crystal	symmetry	case	functional	remark	highest-frequency Γ mode without LO–TO splitting [cm⁻¹]	experiment
C1 N2 Nb2 Ta1	Amm2, No. 38	-	PET-OMat-S (machine-learned potential)	without LO-TO splitting	631	-
Sc2AgIn	Fm-3m	-	HSE06 hybrid DFT	without LO-TO splitting	199	-
Ag2TlPO4	I-42m	on the lattice of Na2TlPO4	HSE06 hybrid DFT	without LO-TO splitting	996	-
C1 Sb1 Ta2	P63/mmc, No. 194	-	optB88-vdW	without LO-TO splitting	600	-
La2InCd	P4/mmm	-	HISS	without LO-TO splitting	107	-
Y2O2ClBr	P4mm	-	SOGGA	without LO-TO splitting	537	-
Nb1 Pd4 Ti1	Pmmm, No. 47	-	GGA-PBEsol	without LO-TO splitting	229	-
Hg1 Mg2 S6 Zn3	P3m1, No. 156	-	GGA-PBEsol	without LO-TO splitting	400	-
InPt2Si2	C2/m	-	PET-OMAD-S (machine-learned potential)	without LO-TO splitting	409	-
Sc2RuAg2	I4/mmm	-	HSE06 hybrid DFT	without LO-TO splitting	312	-
CrGe4	Im-3m	-	AM05	without LO-TO splitting	340	-
ordered Mg0.25Hg0.125Zn0.625Se	P3m1, No. 156	on the lattice of Mg2HgZn5S8	GGA-PBEsol	without LO-TO splitting	402	-
N1 O2	Im-3, No. 204	at 1 GPa	HSE06+D3	without LO-TO splitting	1941	N1 O2 (Im-3) at ambient pressure: highest zone-centre phonon = 1724 cm⁻¹ (Raman)
Pt5 W1	P-62m, No. 189	at 1.5 GPa	EAM (force field)	without LO-TO splitting	151	-
Bi1 Sn2 Sr1	P4/mmm, No. 123	-	r2SCAN meta-GGA	without LO-TO splitting	137	-
Mg5ZnO6	P-6m2	at 2 GPa	GGA-PBEsol	without LO-TO splitting	627	-
Al2 B2 In1 N5	Imm2, No. 44	+3% uniaxial strain along [001], other dimensions held	HSE06 hybrid DFT	without LO-TO splitting	940	-
Li3 Nb1 O4	I-42m, No. 121	-	GGA-PBEsol	without LO-TO splitting	805	-
Au2 Sc1 Zn1	P4/mmm, No. 123	-	MACE-MPA-0 (machine-learned potential)	without LO-TO splitting	185	-
Ir5 Pt3	P4/mmm, No. 123	at 5 GPa	HSE06 hybrid DFT	without LO-TO splitting	211	-
D019 Fe3Sn	-	+1.2% biaxial strain in the (0001) plane	MACE-MPA-0 (machine-learned potential)	without LO-TO splitting	174	-
Co1 Ti2	I4/mmm, No. 139	-	PET-OMat-S (machine-learned potential)	without LO-TO splitting	330	-
C3 Ge1 Si4	Pmm2, No. 25	+1% biaxial strain in the (001) plane	GGA-PBEsol	without LO-TO splitting	788	-
H2 Se1 Sr2	I4/mmm, No. 139	-	GGA-PBEsol	without LO-TO splitting	929	-